Pt₅Al(101̄0) surface (P6̄2m) by DFT (r2SCAN) → surface energy 1.69 J/m²
Cs₁₆Ag₇Bi₈InBr₄₈ (R3̄) by HSEsol → theoretical band gap 1.46 eV
Gd12Al12O35 (P1), neutral Gd vacancy, Gd-rich by DFT (r2SCAN) → formation energy 3.39 eV
Sc2Hf3B2C4 (Cmcm) by DFT (r2SCAN) → magnetic moment 0.00 μB per atom
Ti₂TaAuHgC₂ (P2/m) by DFT (PBEsol) → bulk modulus 173 GPa
Cu₂GeI₄ (P3̄m1), Hᵢ defect by the study of a defect in HSE06 (with r2SCAN+rVV10's lattice and size correction) → defect's donor level by HSE06, below the conduction-band bottom 1.86 eV, defect's acceptor level by HSE06, above the valence-band top 0.48 eV, defect's deepest level by HSE06, from the nearer band edge 0.48 eV, formation energy of interstitial H⁺ at the valence-band top, from H2 gas, by HSE06 1.80 eV
BaY₂SiO₃N₂ (Fmmm) by an estimate of Ce³⁺'s light (PBEsol ΔSCF and a learned potential's force constants) → estimated Stokes shift of Ce³⁺ 0.26 eV, estimated width of each of Ce³⁺'s two emission bands at 300 K 210 meV
LiAuIn₂(311) surface (Fm3̄m) by r2SCAN+rVV10 → surface energy 0.52 J/m²